At the DFT-PBEsol level, Al$_{3}$BN$_{2}$P$_{2}$ (Pm) shows an E$_{form}$ of -0.72 eV per atom.
At the DFT-PBEsol level, silver(I,III) oxide (P4$_{2}$/mmc) (remark: doubtful: two programs disagree under PBEsol) shows an E$_{form}$ of -0.12 eV per atom. As measured, Ag2O2 (P21/c) has a formation enthalpy of -5.8 kcal/mol (298 K).
At the DFT-PBEsol level, Zr$_{2}$NbIn (P4/mmm) shows an E$_{form}$ of -0.21 eV per atom.
At the PET-OMat-S (machine-learned potential) level, Sc$_{3}$PdGa$_{2}$ (P4/mmm) shows an E$_{form}$ of -0.70 eV per atom.
At the SevenNet-l3i5 (machine-learned potential) level, Ba$_{2}$AgMg (Amm2) shows an E$_{form}$ of -0.18 eV per atom.
At the DFT (r2SCAN) level, Cs$_{3}$RbAu$_{2}$Bi$_{2}$ (Pm) shows an E$_{form}$ of -0.55 eV per atom.
At the hybrid DFT (HSE06) level, In$_{2}$GeS (R$\bar{3}$m) shows an E$_{form}$ of -0.10 eV per atom.
According to PET-MAD-S 1.6 (machine-learned potential), TiAg$_{2}$ (P4/nmm) has an E$_{form}$ of -0.05 eV per atom.
According to AM05, In$_{2}$Al$_{2}$PSb$_{3}$ (R3m) has an E$_{form}$ of -0.10 eV per atom.
At the DFT-PBEsol level, WTiSi$_{2}$ (P4mm) shows an E$_{form}$ of -0.44 eV per atom.
At the PET-OMAD-S (machine-learned potential) level, Na2PtS2 (Immm) shows an E$_{form}$ of -0.87 eV per atom.
According to WC, zinc diarsenide (I4$_{1}$22) (remark: doubtful: it includes the strain energy of another functional's geometry) has an E$_{form}$ of -0.05 eV per atom. Experiment gives ZnAs2 (P21/c) a formation enthalpy of -73.61 kJ/mol (emf of a molten-salt cell).
According to SevenNet-0 (machine-learned potential), CdZn$_{3}$S$_{3}$Se (R3m) has an E$_{form}$ of -0.73 eV per atom.
At the hybrid DFT (HSE06) level, GaAl$_{5}$N$_{3}$P$_{3}$ (P3m1) (remark: doubtful: it includes the strain energy of another functional's geometry) shows an E$_{form}$ of -0.75 eV per atom.
According to MACE-MPA-0+D3(BJ) (machine-learned potential), Zn$_{5}$OSe$_{4}$ (I$\bar{4}$m2) has an E$_{form}$ of -0.79 eV per atom.
At the DFT (r2SCAN) level, MgTi$_{2}$Pt$_{3}$ (P4/mmm) shows an E$_{form}$ of -0.96 eV per atom.
According to DFT-PBEsol, MgZnAl (I4mm) has an E$_{form}$ of -0.01 eV per atom.
At the DFT (LDA) level, Li$_{4}$CaN$_{2}$ (R$\bar{3}$m) shows an E$_{form}$ of -0.64 eV per atom.
At the r2SCAN+SOC level, Ba2Sc2Ag2SeS5 (Cm) (remark: doubtful: it includes the strain energy of another functional's geometry) shows an E$_{form}$ of -1.75 eV per atom.
According to DFT (LDA), CdHg$_{3}$S$_{2}$Te$_{2}$ (R3m) has an E$_{form}$ of -0.20 eV per atom.
At the DFT (r2SCAN) level, BaGa$_{3}$Sn (I4mm) shows an E$_{form}$ of -0.47 eV per atom.
At the DFT (r2SCAN) level, Hf$_{2}$TiZr$_{6}$Ag$_{3}$ (Cmmm) shows an E$_{form}$ of -0.06 eV per atom.
According to r2SCAN+rVV10, LaRuCuB$_{2}$ (I$\bar{4}$m2) has an E$_{form}$ of -0.30 eV per atom.
At the PET-OMat-S (machine-learned potential) level, MgHg3S4 (P3m1) shows an E$_{form}$ of -0.44 eV per atom.
At the DFT (r2SCAN) level, Ba$_{2}$Cu$_{2}$HfSe$_{5}$ (C2/m) shows an E$_{form}$ of -1.50 eV per atom.
At the DFT (r2SCAN) level, ZnCd$_{3}$Se$_{2}$Te$_{2}$ (Cmm2) shows an E$_{form}$ of -0.65 eV per atom.
At the r2SCAN+D4 level, RbCuS (I4/mmm) (I4/mmm symmetry prior to optimization) shows an E$_{form}$ of -0.82 eV per atom.
According to DFT-PBEsol, Au$_{3}$PtGa$_{4}$ (P4/mmm) has an E$_{form}$ of -0.18 eV per atom.
According to SCAN+rVV10, CdNiSnSe$_{4}$ (I$\bar{4}$) (remark: not the ground state) has an E$_{form}$ of -0.33 eV per atom.
At the DFT-PBEsol level, Sc6AlSnC2 (Fm-3m) shows an E$_{form}$ of -0.76 eV per atom.
At the DFT-PBEsol level, YAgOTe (R$\bar{3}$m) shows an E$_{form}$ of -1.74 eV per atom.
According to hybrid DFT (HSE06), TiPtZn (P4/nmm) has an E$_{form}$ of -0.62 eV per atom.